How well do first-principles methods describe PbI2 (P3m1)?

Volume. Experiment gives 41.84 Å³/atom (diffraction). Calculations give 49.5 Å³/atom with PBE.